Computed values

With r²SCAN, we obtain for hexagonal AlSc2As3 in P-6m2 a density of states within about 0.2 eV of the Fermi level of 0.163 states/eV per atom.
Calculations on rhombohedral CuSbF4 in R-3m with HSE03 yield a computed band gap of 2.4 eV.
Calculations on cubic GaAlMo6 in Pm-3 with PET-MAD-S 1.6 (machine-learned potential) yield a longitudinal speed of sound in a polycrystal of 6.088 km/s, a transverse speed of sound in a polycrystal of 3.596 km/s and an elastic Debye temperature of 479.4 K.
Calculations on an atomically thin sheet of Mg2Br3Cl with LDA yield a computed smallest direct gap of 3.312 eV.
Calculations on trigonal Zn8S7Se in P3m1 (under biaxial strain of -1.5% in the (0001) plane) with MACE-MPA-0 (machine-learned potential) yield a volume of 20 Å³ per atom.
With PET-OMAD-S+D3(BJ) (machine-learned potential), we obtain for rhombohedral SnCdO3 (uniaxially strained by +0.8% along [0001]) an energy relative to the unstrained cell of 0.289 meV/atom and a uniaxial stress, positive in tension of 0.905 GPa.
With GGA-PBE, we obtain for Pd in Fm-3m a density of states within about 0.2 eV of the Fermi level of 2.248 states/eV per atom, a mean Fermi velocity of 2.746 10⁵ m/s, a shear modulus (Hill average) of 42.11 GPa, a Young's modulus (Hill average) of 116.6 GPa, an elastic constant C11 of 200.4 GPa and an elastic constant C12 of 152.9 GPa. In experiments on it, the shear modulus is 43 GPa (polycrystal), the Young's modulus is 121 GPa (isotropic mean value), the C11 is 227.1 GPa (single crystal, 300 K) and the C12 is 176 GPa (cubic, single crystal, 298 K, adiabatic).
Calculations on trigonal AlTa2TiC2 in P3m1 (shear strain of +1.12% between the [11-20] and [0001] directions) with GGA-PBEsol yield a mean distance to the nearest neighbour of 2.250 Å, a shortest distance from Ta to its first shell of neighbours of 2.133 Å and a longest distance from Ta to its first shell of neighbours of 2.230 Å.
With rigid-ion Morse (force field), we obtain for tetragonal Ti2ZrBa3O9 in P4/mmm (shear strain of +3% between the [110] and [001] directions) an energy relative to the unstrained cell of 4.176 meV/atom and a shear stress of 3.295 GPa.
Calculations on hexagonal MoReS4 in P-6m2 with PBE+D3(BJ) yield a formation energy of -0.7 eV per atom.
With PBE0@PBE, we obtain for monoclinic Nb4SrBaO12 in P2/m a computed smallest direct gap of 6.352 eV. Experimentally, Ba0.5Sr0.5Nb2O6 (alloy, P4bm) has a smallest direct gap of 4.4 eV (photoelectrolysis quantum efficiency).
Calculations on trigonal AlGa3As4 in P3m1 (uniaxially strained by +2.4% along [0001]) with GW (G0W0@PBE) yield a computed smallest direct gap of 1.238 eV. Experiment gives Ga0.75Al0.25As (alloy, F-43m) a band gap of 1.81 eV (film, 300 K, direct, reflectivity).
With PET-OMat-S (machine-learned potential), we obtain for orthorhombic PdCo2Fe in Pmmm a lowest optical phonon at the zone centre (negative if imaginary) of 119.4 cm⁻¹.
With GGA-PBE, we obtain for tetragonal Sr2PH in P4/mmm an elastic constant C33 of 90.37 GPa, an elastic constant C44 of 14.11 GPa, a Poisson's ratio (Hill average) of 0.224, a longitudinal speed of sound in a polycrystal of 4.653 km/s, a transverse speed of sound in a polycrystal of 2.776 km/s and an elastic Debye temperature of 312.0 K.
Calculations on VN in P63/mmc (+1% biaxial strain in the (0001) plane) with PET-OMat-S (machine-learned potential) yield a volume of 9 Å³ per atom. When unstrained VN (Fm-3m) is measured, the volume is 8.77 Å³/atom (diffraction).
With GGA-PBEsol, we obtain for monoclinic SiCO4 in P2 (under biaxial strain of +3% in the (001) plane) (remark: without LO-TO splitting) a highest zone-center phonon of 1246 cm⁻¹.
Calculations on orthorhombic Ni4Pt2FeCo in Pmmm ((001) plane strained biaxially by +1.6%, remaining dimensions unchanged) with LDA yield a magnetic moment of 1.0 μB per atom.
Calculations on tetragonal Rh2WTi in P4/mmm (under biaxial strain of +1.6% in the (001) plane) with GGA-PBEsol yield a lattice constant a of 2.827 Å, a lattice constant c of 7.345 Å, a density of 12.38 g/cm³, a mean distance to the nearest neighbour of 2.709 Å, a shortest distance from Ti to its first shell of neighbours of 2.704 Å and a longest distance from Ti to its first shell of neighbours of 2.827 Å.
With Stillinger-Weber (force field), we obtain for a sheet of MoSSe (remark: without LO-TO splitting) a highest zone-center phonon of 490 cm⁻¹.
With MS2, we obtain for monoclinic AlY2BN4 in Pm an electron effective mass of 0.52 electron masses.
With LDA, we obtain for orthorhombic Hg2CdTe3 in Imm2 (under biaxial strain of -2.4% in the (001) plane) an energy relative to the unstrained cell of 5.276 meV/atom and a mean in-plane stress, positive in tension of -1.068 GPa.
Calculations on trigonal MoRuN2 in P3m1 with SevenNet-l3i5 (machine-learned potential) yield a formation energy of 0.1 eV per atom.
Calculations on tetragonal TaNb in P4/mmm with SCAN yield a density of states within about 0.2 eV of the Fermi level of 1.097 states/eV per atom.
Calculations on an atomically thin sheet of GaS (uniaxial strain of +1.5% in the sheet plane, transverse to the shortest primitive vector) with PBE0@PBE yield a computed smallest direct gap of 3.896 eV.